Computed values

crystal; space group; system; lab value; method; remark; calculated smallest direct gap [eV]
SnHfPb2O6; P4/mmm; -; -; r²SCAN+rVV10; -; 2.951
GeTiO4; Cmmm; on the lattice of GeSiO4; -; LDA+U; -; 1.668
3C-SiC; F-43m; at 7.5 GPa; SiC (cubic, F-43m) at ambient pressure: smallest direct gap 6.0 eV (300 K); PBE0@PBE; -; 6.442
Hg2STe; P3m1; +2% biaxial strain in the (0001) plane; -; r²SCANh; doubtful: the k-mesh, or the interpolation on it, may be too coarse; 0.257
Al4Se3S; P3m1; on the lattice of Ga4Se3S; -; GW (G0W0@PBE); -; 2.941
NaKTaNbO6; R3; -; -; HSE06@PBE; -; 6.214
Tl3AsSe3; R3m; -; band gap 1.3 eV; DFT-r2SCAN; -; 1.006
TaLiS3; R3c; -; -; HSE06@PBE; -; 1.887
In6P3As2Sb; P-4m2; -; -; r²SCAN0; -; 1.579
fergusonite NbLaO4; -; +1.5% biaxial strain in the (001) plane; NbLaO4 (C2/c): optical gap 4.35 eV (from a fit that allows for excitons, at an unstated temperature, by diffuse reflectance, on a powder); DFT-PBE; -; 3.945
1T-HfS2; P-3m1; +3.38% shear strain between [1-100] and [11-20]; -; DFT-HSE06; -; 2.610
quartz-type GeO2; -; -0.75% uniaxial strain along [1-100]; unstrained GeO2 (hexagonal, quartz type, P3121): band gap 6.6 eV; HSE06@PBE; -; 5.342
Bi2SrO6; P-31m; -; -; HSE06@PBE; -; 2.942
SnS; Pnma; -2% uniaxial strain along [001]; unstrained SnS (orthorhombic, Pnma): smallest direct gap 1.3 eV (approximate); GW (G0W0@PBE); -; 1.043
SnSiGe2; P-4m2; -; -; HSEsol; -; 0.365
CuNaH2O2; Pm; -; -; DFT-PBEsol; -; 1.262
wurtzite CuI; P6_3mc; -; CuI (γ, F-43m): band gap 3.1 eV (direct); GFN1-xTB (tight binding); -; 2.696
TcRbO4; I4_1/a; at 3 GPa; -; BLYP; -; 3.425
Cs2SiF6; Fm-3m; +1% uniaxial strain along [111]; -; DFT-HSE06; -; 9.403
ZnO; F-43m; -2% biaxial strain in the (111) plane; unstrained ZnO (zinc blende, F-43m): band gap 3.27 eV; HSE06@PBE; -; 2.359
TiSc2PbO6; R32; at 6 GPa; -; DFT-HSE06; -; 2.875
SiO2; P3121; +3.6% biaxial strain in the (0001) plane; unstrained SiO2 (P42/mnm): optical gap 8.75 eV (single crystal, 290 K, optical absorption threshold); DFT-PBEsol; -; 5.881
Mo2SeS3; -; 2D sheet, -0.8% biaxial strain in its plane; -; GFN1-xTB (tight binding); -; 1.495
Cu2Se; R-3m; on the lattice of Cu2S; unstrained Cu2Se (fluorite, Fm-3m): band gap 1.2 eV (300 K, direct, uncertain); DFT-HSE06; -; 1.719